Compound  Symmetry  Case  Method  Remark  B$_0$ [GPa]  experimental value
rutile SnO2  P42/mnm  started as rutile  rigid-ion Morse (force field)  -  214  bulk modulus = 203 GPa (polycrystal, 293 K, adiabatic)
rock-salt ScBi  Fm-3m  -  revPBE  -  56  -
Co  Im-3m  -  DFT (r2SCAN)  doubtful: the cell is unstable against strain in DFT  203  Co (P63/mmc): bulk modulus = 187 GPa (polycrystal, 298 K)
Al$_2$LuLaO$_6$  P2$_1$/c  -  SevenNet-l3i5 (machine-learned potential)  -  116  -
SnSi$_2$N$_4$  Imma  -  PET-MAD-S 1.6+D3(BJ) (machine-learned potential)  -  263  -
TiSiO$_4$ (titanium orthosilicate)  F222  -  DFT-PBEsol  -  81  -
Al$_3$CuCo$_2$W$_2$  Pmmm  -  PET-OMat-S (machine-learned potential)  doubtful: it relaxed to a cell whose proportions differ from the given one's by over 8%  176  -
NiCuV$_6$  Pm$\bar{3}$  -  optB88-vdW  -  197  -
ZrSiC$_2$  P3m1  -  PET-OMAD-S (machine-learned potential)  -  162  -
face-centered cubic gold  -  -  DFT (LDA)  -  195  bulk modulus = 167 GPa (fcc, 298 K)
Nb$_6$CN$_5$  P2/m  -  PET-OMat-S (machine-learned potential)  -  280  -
ordered K$_{0.5}$Rb$_{0.5}$H  P4/mmm  -  vdW-DF-C09  -  16  -
NiSi  Pmmn  -  DFT-PBEsol  -  188  bulk modulus = 162 GPa (powder, 300 K, diamond anvil cell XRD to 44 GPa)
CrFePt2  Pmmm  -  PET-OMat-S (machine-learned potential)  -  168  -
ordered SnS$_{1.5}$Se$_{0.5}$  P3m1  -  PBE+D3(BJ)  -  35  -
trigonal Te  P3221  -  SevenNet-0 (machine-learned potential)  doubtful: it relaxed to a cell whose proportions differ from the given one's by over 8%  53  bulk modulus = 23 GPa (298 K, isothermal)
ilmenite magnesium metastannate  -  -  DFT (r2SCAN)  -  160  -
Ta2TiVC4  Pmmm  -  PET-OMat-S (machine-learned potential)  -  284  -
Zr$_2$CuLaO$_6$  P4/mmm  -  DFT-PBE  -  160  -
ScTiN2  P4/mmm  -  DFT (LDA)  -  270  -
LuYSi$_2$O$_7$  C2  -  DFT-PBEsol  -  149  -
β-silicon nitride  -  -  DFT-PBE  -  234  bulk modulus = 270 GPa (equation of state)
In3P2As  I-4m2  -  PET-OMat-S (machine-learned potential)  -  54  -
Si3Ge8C  Pm  -  PET-OMat-S (machine-learned potential)  -  72  -